DFT results

Compound; Space group; System; Method; Average volume per atom [Å³/atom]; measured
Fe₂IrNi₃B₆; Amm2, orthorhombic; -; PBEsol; 8.2; -
vanadium monocarbide (VC); P-6m2, hexagonal; -; GFN1-xTB (tight binding); 8.9; VC (Fm-3m): volume 9.14 Å³/atom (diffraction)
HfVW; Imma; -; SevenNet-0 (machine-learned potential); 17.4; -
ordered Ta₀.₅Nb₀.₅Bi; Imm2, orthorhombic; -; PBEsol; 22.4; -
BaCaTi₂O₆; P4mm, tetragonal; under biaxial strain of -3% in the (001) plane; PBE; 13.5; -
calcium metal (Ca); P6₃/mmc, hexagonal; -; CHGNet 0.3.0 (machine-learned potential); 42.2; Ca (Fm-3m): volume 43.63 Å³/atom (299 K, diffraction)
hcp scandium; P6₃/mmc, hexagonal; at p = 6 GPa; MACE-MPA-0 (machine-learned potential); 21.8; Sc (P63/mmc) at ambient pressure: volume 24.81 Å³/atom (diffraction)
AgCu₂Sb; R-3m, rhombohedral; at p = 4.5 GPa; LDA; 15.3; -
FeIrNi₂; Pmm2, orthorhombic; at p = 6 GPa; PBE; 11.8; -
Pb2HfTiO6; I4mm; at 7.5 GPa; r²SCAN; 12.7; -
TiSSe; P3m1, trigonal; -; LDA; 18.8; -
BiSbSe₃; Cm, monoclinic; at p = 1.5 GPa; PBE+D3(BJ); 25.6; -
Y₂CuO₄; I4/mmm, tetragonal; at p = 4 GPa; PET-OMat-S (machine-learned potential); 12.2; -
La₂FeAlO₆; R-3, rhombohedral; under biaxial strain of -0.8% in the (0001) plane; PBEsol; 10.7; -
Zr3TaAl2C2; P3m1; +1.5% uniaxial strain along [0001]; CHGNet 0.3.0 (machine-learned potential); 16.6; -
ZrSi₂N₄; Pm, monoclinic; -; PBE; 12.4; -
ordered In₀.₅Ga₀.₅S; P-6m2, hexagonal; -3.6% [0001] uniaxial strain; PBE+D3(BJ); 23.0; -
wurtzite beryllium sulphide; P6₃mc, hexagonal; -; AM05; 14.2; -
RbDyCoO₃; C2/m, monoclinic; -; PBE+U; 15.7; -
BST 50/50 (BaSrTi₂O₆); P4mm, tetragonal; -; MACE-MPA-0 (machine-learned potential); 12.8; -
Cu₂NF; P-4m2, tetragonal; -; PET-MAD-S 1.6 (machine-learned potential); 11.5; -
TaWMo₂Se₈; P-6m2, hexagonal; -; GFN1-xTB (tight binding); 19.3; -
Fe₆CoPd₅; P4/mmm, tetragonal; -; PBEsol; 12.8; -
MgSnSeTe; Ima2, orthorhombic; -; SevenNet-0 (machine-learned potential); 29.1; -
LaCd₂Ge₂; P-3m1, trigonal; -; PET-OMat-S (machine-learned potential); 25.4; -
copper scandium oxide (CuScO₂); P6₃mc, hexagonal; at p = 2.5 GPa; revTPSS; 11.8; CuScO2 (P63/mmc) at ambient pressure: volume 12.78 Å³/atom (200 K, diffraction)
ordered Zr₀.₇₅Ti₀.₂₅O₂; Pmm2, orthorhombic; -; PBE+U+D3(BJ); 11.0; -
PtPdSn₈; C222, orthorhombic; +2% [100] uniaxial strain; PBEsol; 23.6; -
stannic oxide (SnO₂); P4₁2₁2, tetragonal; at p = 6 GPa; PBEsol; 12.2; SnO2 (P42/mnm) at ambient pressure: volume 11.92 Å³/atom (diffraction)
NaZn₂Ge₂; I4/mmm, tetragonal; +1% [001] uniaxial strain; PBEsol; 18.8; -
calcite-type SrCO3; R-3c; +1.5% uniaxial strain along [1-100]; PBEsol; 14.3; unstrained SrCO3 (Pnma): volume 12.95 Å³/atom (diffraction)
Nd₂ZnTiO₆; P4/mmm, tetragonal; at p = 10 GPa; MACE-MPA-0 (machine-learned potential); 11.6; -